| crystal | space group | case | measured | theory | remark | result |
|---|---|---|---|---|---|---|
| zinc-blende AlP | F-43m | - | - | DFT (PBEsol) | - | volume 20.5 A^3/atom |
| CoRh | P4/mmm | 1 + 1 superlattice | - | DFT (r2SCAN) | - | magnetic moment 1.50 μ_B/atom |
| WTe2 | - | sheet, two layers, parallel, Te over Te | - | WC | - | CBM depth below vacuum 3.64 eV |
| ordered HfSTe0.5Se0.5 | P2/m | 2 + 2 superlattice | - | r2SCAN+D3(BJ) | - | calculated density 6.781 g/cc; mean nearest-neighbour (NN) spacing 2.611 Å; unit-cell edge length a 6.439 Å; lattice constant b 3.717 Å; lattice constant c 12.85 Å; β (conventional cell) 91.95 degrees |
| Ta2Ti2Si3Ge | Pmm2 | 2 + 2 superlattice | - | DFT (PBEsol) | - | formation enthalpy -0.44 eV per atom |
| Sc2SeTe2 | - | two-dimensional crystal | - | DFT-LDA | - | calculated minimum vertical band gap 0.995 eV |
| BiSbTe3 | - | two-dimensional crystal, two layers, parallel, Te over Te | - | DFT (r2SCAN) | doubtful | E_vac − E_VBM 5.09 eV |
| MoS2 | - | sheet, two layers, turned 180°, S over Mo | - | DFT-LDA | - | CBM depth below vacuum 4.50 eV |
| ordered CsI0.5Br0.5 | Pmmm | 3 + 3 superlattice | - | DFT (PBEsol) | - | m_e* 0.30 m₀ |
| AlGaO3 | Cm | - | AlGaO3 (alloy, R-3c): band gap 6.45 eV (film, XPS energy-loss onset) | DFT (PBEsol) | - | calculated band-gap energy 3.11 eV |
| WNbSeSTe2 | P3m1 | 2 + 2 superlattice | - | DFT (PBE) | doubtful: it includes the strain energy of another functional's geometry | formation enthalpy -0.49 eV per atom |
| SnS2 | - | two-dimensional crystal, two layers, parallel, S over a deeper S | - | DFT-LDA | - | CBM depth below vacuum 5.42 eV |
| B2 LiMg | Pm-3m | - | - | MS2 | - | volume 19.9 A^3/atom |
| Mn6InGaC2 | R-3m | 2 + 2 superlattice | - | DFT (PBEsol) | - | formation enthalpy -0.11 eV per atom |
| Mo2NbW | Fm-3m | - | - | RPBE | - | near-Fermi-level density of states (DOS, window half-width ≈ 0.4 eV) 0.502 states/eV per atom |
| W6MoTa | R-3m | 2 + 2 superlattice | - | DFT (r2SCAN) | - | formation enthalpy -0.05 eV per atom |
| ordered In0.5Ga0.5N | Pmc21 | - | - | DFT (PBEsol) | - | unit-cell edge length a 3.339 Å; lattice constant b 5.844 Å; lattice constant c 5.451 Å; calculated density 6.637 g/cc; mean nearest-neighbour (NN) spacing 1.998 Å; mean nearest-neighbour (NN) distance of gallium for a coordination number of 4 1.962 Å |
| Sb2SeTe2 | - | two-dimensional crystal, two layers, parallel, Te over Te | - | PBE+D3 | doubtful | CBM depth below vacuum 4.89 eV |
| AlSc2N3 | Immm | - | - | DFT-LDA | - | harmonic mean of the directional hole effective masses 0.388 m₀ |
| NiMnFe2B4 | Pm | 1 + 1 superlattice | - | DFT (PBE) | doubtful: it includes the strain energy of another functional's geometry | formation enthalpy -0.36 eV per atom |
| ordered In0.5Ga0.25Al0.25Sb0.5As0.5 | Pmm2 | 2 + 2 superlattice | - | DFT (PBEsol) | - | volume 28.4 A^3/atom |
| VTaCN | Pmn21 | 1 + 1 superlattice | - | DFT (PBEsol) | - | calculated band-gap energy 0.00 eV |
| Mo2As2O | R-3m | - | - | DFT (PBEsol) | - | unit-cell edge length a 4.228 Å; lattice constant c 18.94 Å; calculated density 6.078 g/cc; mean nearest-neighbour (NN) spacing 2.108 Å; mean nearest-neighbour (NN) distance of arsenic for a coordination number of 4 2.487 Å |
| ordered ZnS0.5Te0.5 | P-4m2 | - | - | LAK | - | m_e* 0.21 m₀ |
| Ga2TeSe | - | sheet, two layers, turned 180°, Te over a hollow | - | PBE+D3(BJ) | doubtful | CBM depth below vacuum 4.53 eV |
| GeSb2Se4 | - | two-dimensional crystal, two layers, turned 180°, Se over Sb | - | DFT-LDA | - | calculated band-gap energy 0.00 eV |
| SnPbSi2Ge4 | P3m1 | 1 + 1 superlattice | - | GFN1-xTB (tight binding) | - | volume 26.9 A^3/atom |
| hexagonal diamond Si | P63/mmc | - | Si (Fd-3m): volume 20.02 Å³/atom (300 K, diffraction) | PET-OMat-S (machine-learned potential) | - | volume 20.4 A^3/atom |
| GaAlS3 | Cc | - | - | DFT (PBE) | - | volume 22.7 A^3/atom |
| Sb2SSeI2 | Pmn21 | - | - | PET-MAD-S 1.6+D3(BJ) (machine-learned potential) | - | formation enthalpy -0.51 eV per atom |
| ordered AlAs0.5P0.5 | P4/mmm | 1 + 1 superlattice | - | PET-OMAD-S (machine-learned potential) | - | bulk modulus 93 GPa |
| chalcopyrite AgInSe2 | I-42d | - | formation enthalpy -241.8 kJ/mol, or -0.6265 eV/atom | WC | doubtful: it includes the strain energy of another functional's geometry | formation enthalpy -0.36 eV per atom |